DFT results

According to revPBE, Fe3Co2 (I4/mmm) (biaxial ε_∥ = +0.75%, (001) plane) has a net spin moment of 2.28 μB/atom.
At the PBEsol level, NiMn (P4/mmm) (same cell size and shape as PtMn) shows a net spin moment of 0.00 μB/atom.
At the PBE level, ordered Mn3Sn0.5Ge0.5C (P4/mmm) (biaxial ε_∥ = -4.5%, (001) plane) shows a net spin moment of 0.58 μB/atom. In experiments on unstrained Mn3Sn0.5Ge0.5C (alloy, Pm-3m), the saturation moment per atom is 0.144 μB (1.8 K, isothermal magnetization M(H)).
At the HSE06 level, TaVS8 (P422) (same cell size and shape as TaNbS8) (remark: doubtful) shows a net spin moment of 0.18 μB/atom.
At the PW91 level, B2 HfCo (Pm-3m) (remark: not the ground state; doubtful) shows a net spin moment of 0.23 μB/atom.
At the r²SCAN level, Zn3InMnO6 (Cm) shows a net spin moment of 0.00 μB/atom.
At the PBEsol level, MnNiO2 (I4_1/amd) shows a net spin moment of 1.49 μB/atom.
According to PBE, MnFePt6 (P4/mmm) (-1.6% biaxial strain in the (100) plane) has a net spin moment of 1.09 μB/atom.